Simulation summary

Crystal  Symmetry  System  Method  Remark  Result  experiment
magnesium telluride (MgTe)  P42/mnm  (100)-oriented surface, slab thickness = 15.5 Å  HSEsol  -  calculated energy band gap 3.21 eV  bulk MgTe (phase not stated): band gap = 3.6 eV
silver permanganate (AgMnO4)  P21/c  (010)-oriented surface, slab thickness = 4.2 Å  HSE12s  -  electron affinity χ 5.58 eV  -
LaNi4Zn2  I4/mmm  (100)-oriented surface, slab thickness = 9.3 Å  WC  doubtful: it includes the strain energy of another functional's geometry  E_surf 2.17 J/m^2  -
ZrPdNiSn  F-43m  (110)-oriented surface, slab thickness = 6.8 Å  vdW-DF3-opt2  doubtful: it includes the strain energy of another functional's geometry  E_surf 1.60 J/m^2  -
Ir3Pt  P4/mmm  Ni_Pt center, 1 of 8 replaced  r2SCAN+rVV10  -  N(E) within ~0.4 eV of EF 1.024 states/eV per atom  -
ScHfRhCo  F-43m  (110)-oriented surface, slab thickness = 4.5 Å  HISS  doubtful: it includes the strain energy of another functional's geometry  E_surf 1.95 J/m^2  -
Sr4Pb4S4Te3Se  R3m  -  HSE06  -  density ρ 5.947 g cm⁻³; mean nearest-neighbour (NN) spacing 3.055 angstrom; a 8.855 angstrom; unit-cell parameter c 21.83 angstrom; average distance between Se and its 6 nearest neighbours 3.184 angstrom; average distance between Te and its 6 nearest neighbours 3.246 angstrom  -
TaRu3Co2Al4  Amm2  -  PBEsol+DMFT  -  maximum PM-phase persistent d-shell moment 0.165 Bohr magnetons; largest instantaneous d-shell moment m_inst 1.428 Bohr magnetons; QP mass enhancement 1.277  -
Ir2Cu3Al5  C2/m  Ag substituting for Cu (10-fold site), 1 in 12  HSE06  -  substitutional energy 0.54 eV  -
orthorhombic YPdAl  -  (001)-oriented surface, slab thickness = 15.3 Å  MS1  -  electron work function 3.18 eV  -
CrPd5P  P4/mmm  Va_Pd^{×} center (12-fold site), 28 atoms/cell  HISS  -  N(E) within ~0.4 eV of EF 0.248 states/eV per atom; spin polarization P close to the Fermi level 25.58 %; net spin magnetization integrated over the cell 14.93 Bohr magnetons; largest on-site spin moment 3.595 Bohr magnetons  -
NbSeI  F-43m  -  PET-MAD-S 1.6 (machine-learned potential)  -  V/N 27.3 Å^3/atom  volume = 26.11 Å³/atom (diffraction)